Simulation summary

According to PBEsol, MgScIrSn (No. 216) has a mean electron effective mass of 0.29 electron masses. According to MS-PBEl, BaSrZnAg (No. 216) has a density of states within about 0.2 eV of the Fermi level of 0.875 states/eV per atom and a mean Fermi velocity of 4.522 10⁵ m/s. According to HSE06, InAl3P3Sb (No. 156) has a transverse speed of sound in a polycrystal of 3.341 km/s and an elastic Debye temperature of 384.8 K. At the HSE06 level, SrZnO2 (No. 166) (biaxial ε∥ = -1.2%, (0001) plane) shows a computed smallest direct gap of 4.432 eV, an energy relative to the unstrained cell of 1.862 meV/atom and a mean in-plane stress, positive in tension of -1.175 GPa. As measured, SrZnO2 (Pnma) has a band gap of 3.95 eV (nanostructure, optical absorption edge). According to r2SCAN, PdPtAl4 (No. 123) has a density of 6.626 g/cm³, a mean distance to the nearest neighbour of 2.552 Å, a mean distance from Pd to its 8 nearest neighbours of 2.557 Å and a mean distance from Pt to its 8 nearest neighbours of 2.551 Å. At the LDA level, MgZn5Te2Se4 (Cm) shows a formation energy of -0.62 eV per atom. According to SCAN+rVV10, BiSbTe3 (No. 10) (P = 0.5 GPa) has a volume of 32.8 Å³ per atom. At the r2SCAN level, LaO (I-43m) shows a formation energy of -3.00 eV per atom. According to HSE06, InGaP2 (No. 12) has a volume of 18.7 Å³ per atom. At the PBEsol level, Cs2AgAlCl6 (Fm-3m) shows a static dielectric constant of 9.2. At the r2SCAN level, orthorhombic KNbO3 (biaxial ε∥ = +1.6%, (010) plane) shows a lowest optical phonon at the zone centre (negative if imaginary) of -179.8 cm⁻¹, a mean electronic relative permittivity of 4.844 and a long-wavelength refractive index (mean over directions) of 2.201. Experiment gives unstrained KNbO3 (Amm2) an electronic permittivity of 4.69 and a refractive index of 2.3. According to HSE06, Sr3PbO4 (No. 38) has a mean electron effective mass of 0.70 electron masses.